Simulation summary

* delta-TiN, biaxially strained by -4.5% in the (001) plane: GFN1-xTB (tight binding) cell volume per atom 8.8 Å^3/atom; vs measured: unstrained TiN (Fm-3m): volume = 9.49 Å³/atom (diffraction)
* Cu2CdZn2O5 (space group R3m, rhombohedral): DFT (PBE) cell volume per atom 12.9 Å^3/atom
* Nb4AlC3 MAX phase: DFT (r2SCAN) cell volume per atom 13.0 Å^3/atom
* defect chalcopyrite HgGa2S4: PET-OMat-S (machine-learned potential) cell volume per atom 23.7 Å^3/atom; vs measured: volume = 22.21 Å³/atom (diffraction)
* GaAlAsSb (space group R3m): PBE+D4 cell volume per atom 25.7 Å^3/atom
* TaSi2C3 (space group I-4m2, tetragonal): DFT (r2SCAN) cell volume per atom 11.7 Å^3/atom
* Si2CGe (space group P3m1, trigonal): DFT-LDA cell volume per atom 14.6 Å^3/atom
* GeSi7 (space group Pmm2, orthorhombic), under 3 GPa pressure: PET-OMat-S (machine-learned potential) cell volume per atom 20.1 Å^3/atom
* CaH2 (space group Fm-3m, cubic), under 16 GPa pressure: PET-MAD-S 1.6+D3(BJ) (machine-learned potential) cell volume per atom 10.1 Å^3/atom; vs measured: CaH2 (Pnma) at ambient pressure: volume = 12.25 Å³/atom (150 K, diffraction)
* TiVO4 (space group I-4m2, tetragonal), biaxially strained by +2.4% in the (001) plane: DFT (PBE) cell volume per atom 11.5 Å^3/atom
* Mg2CdZnS4 (space group I-42m, tetragonal), biaxially strained by +2.4% in the (001) plane: PET-MAD-S 1.6 (machine-learned potential) cell volume per atom 22.7 Å^3/atom
* tulameenite (FePt2Cu): DFT (PBEsol) (remark: not the ground state) cell volume per atom 13.4 Å^3/atom
* Ni2In3Al (space group Cmmm): AM05 cell volume per atom 18.1 Å^3/atom
* FeSi-type RuSi (space group P213): DFT (PBEsol) cell volume per atom 12.9 Å^3/atom
* BSb (space group F-43m, cubic): DFT (PBE) cell volume per atom 18.4 Å^3/atom
* Cd5Se4Te (space group I-4m2, tetragonal): Stillinger-Weber (force field) cell volume per atom 28.9 Å^3/atom